{"compound": "rhombohedral CaB2PtO6", "space_group": "R-3", "method": "PET-OMat-S (machine-learned potential)", "lowest optical phonon at the zone centre (negative if imaginary) [cm⁻¹]": 170.7}
{"compound": "CdSnO2", "space_group": "P4mm", "system": "on the lattice of MgSnO2", "method": "HSE06@PBE", "calculated smallest direct gap [eV]": 1.548}
{"compound": "WMo3Se8", "space_group": "Pmm2", "method": "DFT-HSE06", "calculated band gap [eV]": 1.4}
{"compound": "monoclinic Ta3NiSi4", "space_group": "Pm", "system": "-4.5% biaxial strain in the (001) plane", "method": "PET-OMAD-S (machine-learned potential)", "energy relative to the unstrained cell [meV/atom]": 43.40, "mean in-plane stress, positive in tension [GPa]": -10.22}
{"compound": "B2 MnNi", "space_group": "Pm-3m", "system": "on the lattice of MnZn", "method": "DFT-PBE", "density of states within about 0.2 eV of the Fermi level [states/eV per atom]": 0.760, "mean Fermi velocity [10⁵ m/s]": 3.732, "spin polarisation near the Fermi level [%]": -49.87, "largest spin moment on one atom [μB]": 3.542}
{"compound": "trigonal W2MoReS8", "space_group": "P3m1", "system": "+3% shear strain between [1-100] and [0001]", "method": "r²SCAN+D3(BJ)", "mean distance to the nearest neighbour [Å]": 2.397, "shortest distance from W to its first shell of neighbours [Å]": 2.405, "longest distance from W to its first shell of neighbours [Å]": 2.408}
{"compound": "trigonal Cu2InAlO4", "space_group": "P-3m1", "system": "+2% biaxial strain in the (10-10) plane", "method": "PW91", "calculated band gap [eV]": 0.5}
{"compound": "GaSc2AlB2N6", "space_group": "Cm", "system": "+2% uniaxial strain along [100]", "method": "GLLB-SC", "calculated smallest direct gap [eV]": 4.116}
{"compound": "tetragonal PbZrO2Se", "space_group": "P4mm", "system": "-2% biaxial strain in the (100) plane", "method": "PET-OMAD-S (machine-learned potential)", "volume [Å³/atom]": 19}
{"compound": "tetragonal Cd2LaTaN4", "space_group": "I-4m2", "method": "WC", "density of states within about 0.2 eV of the Fermi level [states/eV per atom]": 0.065}
{"compound": "trigonal CdZnSSe", "space_group": "P3m1", "method": "PET-OMat-S (machine-learned potential)", "volume [Å³/atom]": 25}
{"compound": "orthorhombic Al7PAs6", "space_group": "Imm2", "method": "DFT-PBE", "calculated band gap [eV]": 1.4}
{"compound": "KCrSe2", "space_group": "R-3m", "system": "+0.5% biaxial strain in the (0001) plane", "method": "MACE-MPA-0 (machine-learned potential)", "energy relative to the unstrained cell [meV/atom]": 0.362, "mean in-plane stress, positive in tension [GPa]": 0.484}
{"compound": "trigonal MgCoO2", "space_group": "P3m1", "method": "DFT-PBE", "remark": "not the ground state", "shear modulus (Hill average) [GPa]": 38.58, "Young's modulus (Hill average) [GPa]": 104.9, "elastic constant C11 [GPa]": 186.0, "elastic constant C12 [GPa]": 107.9, "elastic constant C13 [GPa]": 90.17, "elastic constant C33 [GPa]": 179.4}
{"compound": "orthorhombic NaCd", "space_group": "Pmmn", "system": "-2.4% uniaxial strain along [100]", "method": "MACE-MPA-0 (machine-learned potential)", "remark": "doubtful: it relaxed to a cell whose proportions differ from the given one's by over 8%", "energy relative to the unstrained cell [meV/atom]": 0.324, "uniaxial stress, positive in tension [GPa]": -0.175}
{"compound": "rhombohedral TaNbSi2", "space_group": "R-3m", "method": "optB86b-vdW", "remark": "doubtful: it includes the strain energy of another functional's geometry", "formation energy [eV/atom]": -0.1}
{"compound": "monoclinic InB3N2P2", "space_group": "Cm", "method": "r²SCAN+D3(BJ)", "density [g/cm³]": 3.752, "mean distance to the nearest neighbour [Å]": 1.673, "lattice constant a [Å]": 16.50, "lattice constant b [Å]": 2.593, "lattice constant c [Å]": 5.085, "β of the conventional cell [°]": 105.3}
{"compound": "tetragonal Sr2TiZrO6", "space_group": "P4/mmm", "system": "at 1.5 GPa", "method": "PET-OMAD-S (machine-learned potential)", "volume [Å³/atom]": 13}
{"compound": "In2SeS", "space_group": "P-6m2", "method": "DFT (LDA)", "volume [Å³/atom]": 26}
{"compound": "Ga4Te3Se", "space_group": "P-3m1", "system": "P-3m1 order with 17% unlike pairs", "method": "r²SCAN+D3(BJ)", "calculated band gap [eV]": 0.5}
{"compound": "tetragonal Mn5CdSe", "space_group": "P4/mmm", "system": "-1.6% biaxial strain in the (001) plane", "method": "DFT-PBEsol", "density of states within about 0.4 eV of the Fermi level [states/eV per atom]": 0.812, "largest spin moment on one atom [μB]": 3.102, "energy relative to the unstrained cell [meV/atom]": 4.471, "mean in-plane stress, positive in tension [GPa]": -3.042}
{"compound": "tetragonal ZrMnAuIn", "space_group": "P4mm", "method": "PET-OMat-S (machine-learned potential)", "lowest optical phonon at the zone centre (negative if imaginary) [cm⁻¹]": 82.17}
{"compound": "tetragonal Sr6CN2Te", "space_group": "P4/mmm", "method": "SevenNet-0 (machine-learned potential)", "bulk modulus [GPa]": 41}
{"compound": "15R-ZnS", "method": "DFT-PBEsol", "volume [Å³/atom]": 19, "experimental value": "volume 19.85 Å³/atom (15-layer polytype, diffraction)"}
{"compound": "HfZrSn2O8", "space_group": "P-4m2", "method": "DFT-PBEsol", "mean electron effective mass [m_e]": 0.46}
{"compound": "TaW2N3", "space_group": "P-6m2", "system": "+1% biaxial strain in the (0001) plane", "method": "PET-OMAD-S (machine-learned potential)", "volume [Å³/atom]": 10}
{"compound": "SnWO5", "space_group": "Cm", "system": "at 5 GPa", "method": "DFT-r2SCAN", "volume [Å³/atom]": 12}
{"compound": "tetragonal TiSiO4", "space_group": "P-421m", "method": "DFT-PBE", "mean electron effective mass [m_e]": 2.18}
{"compound": "Cs4BiTaF12", "space_group": "P-3m1", "system": "-1% uniaxial strain along [1-100]", "method": "DFT-PBE", "volume [Å³/atom]": 24}
{"compound": "C15 CaAl2", "space_group": "Fd-3m", "method": "PET-OMAD-S (machine-learned potential)", "longitudinal speed of sound in a polycrystal [km/s]": 6.429, "transverse speed of sound in a polycrystal [km/s]": 3.826, "elastic Debye temperature [K]": 457.9}
{"compound": "L12 ScAl3", "system": "on the lattice of ScGa3", "method": "DFT-PBE", "mean distance to the nearest neighbour [Å]": 2.916, "mean distance from the Al site to its 12 nearest neighbours [Å]": 2.916}
{"compound": "monoclinic Ta4NbHfC4", "space_group": "C2/m", "method": "DFT-PBE", "density of states within about 0.2 eV of the Fermi level [states/eV per atom]": 0.310}